Calculated properties

DFT (PBEsol) predicts that the (001) monoclinic CoPtSi2 surface in P2_1 (4.7 Å thick film) has a work function of 4.99 eV.
DFT (PBEsol) gives the (100) tetragonal TaNbN surface in P4/nmm (4.7 Å thick film) a work function of 3.88 eV.
DFT (PBEsol) predicts that the (110) orthorhombic ScVAl2 surface in Pmmm (4.6 Å thick film) has a work function of 3.92 eV.
r2SCAN+rVV10 predicts that the (100) tetragonal Pb3Si2C surface in I-4m2 (6.2 Å thick film) has a work function of 4.15 eV.
PBE+D3(BJ) gives a 2D sheet of monoclinic TaMoS4 in C2/m (layer number N = 1) a work function of 5.92 eV.
rev-vdW-DF2 gives the (11-20) η-Hf3N2 surface (11.2 Å thick film) a work function of 3.36 eV.
DFT (PBE) predicts that the (010) orthorhombic palladium disulfide surface (11.2 Å thick film) (remark: doubtful) has a work function of 4.73 eV.
DFT-LDA predicts that a thin (001)-oriented layer of Ti3O5 (trititanium pentoxide) (roughly 10 angstroms thick) has a work function of 3.56 eV.
DFT (PBE) gives the (110) monoclinic Mo2CoS4 surface in C2/m (9.2 Å thick film) a work function of 4.87 eV.
DFT-LDA gives the (11-20) rhombohedral CuAl7 surface in R-3m (5.7 Å thick film) a work function of 4.15 eV.
revPBE gives the (0001) hexagonal close-packed zirconium surface (7.8 Å thick film) a work function of 4.06 eV. In the lab, Zr (P63/mmc) shows a work function of 4.13 eV (compact iodide-process wire after prolonged annealing, thermionic emission).
DFT (PBE) predicts that the (010) orthorhombic FeTeS surface in Pmn2_1 (4.9 Å thick film) (remark: doubtful) has a work function of 4.99 eV.
r2SCAN meta-GGA gives the (001) rock-salt niobium carbide surface (9.0 Å thick film) a work function of 3.50 eV. In experiments on NbC (Fm-3m), the work function is 3.8 eV.
vdW-DF-C09 predicts that the (001) surface of TiNiGe in Pnma (3.5 Å film) has a work function of 3.70 eV.
PW91 predicts that a 2D sheet of ZrTaS4 has a work function of 5.22 eV.
DFT (PBEsol) gives a thin (0001)-oriented layer of VSi2 (vanadium disilicide) (thickness ≈ 8 Å, Ta substituted for the outermost V) a work function of 3.94 eV.
r2SCAN meta-GGA gives the (001) surface of Cu in Fm-3m (19.6 Å film) a work function of 4.54 eV. In experiments on it, the work function is 4.6 eV (single crystal, (001) face).
DFT (PBE) gives the (010) cubic palladium diselenide surface (12.5 Å thick film) a work function of 4.93 eV. In the lab, PdSe2 (puckered pentagonal layered, Pbca) shows a work function of 4.88 eV (film, 20 layers, Kelvin probe force microscopy).
DFT (PBEsol) gives the (10-10) surface of CoCuSn2 in P-3m1 (10.3 Å film) a work function of 4.31 eV.
DFT (PBEsol) predicts that the (111) cubic Ag3Zn surface in Pm-3m (4.6 Å thick film) has a work function of 4.66 eV.
DFT (PBE) predicts that the (100) orthorhombic CrCS surface in Pmn2_1 (7.2 Å thick film) (remark: doubtful) has a work function of 4.81 eV.
vdW-DF-cx gives the (001) orthorhombic CrGeTe2 surface in Pnnm (8.2 Å thick film) a work function of 4.50 eV.
DFT (PBE) gives the (100) surface of B19 TiPt in Pmma (11.6 Å film) a work function of 4.22 eV.
DFT-LDA gives the (010) surface of Ca2SnGe in Amm2 (9.3 Å film) a work function of 3.62 eV.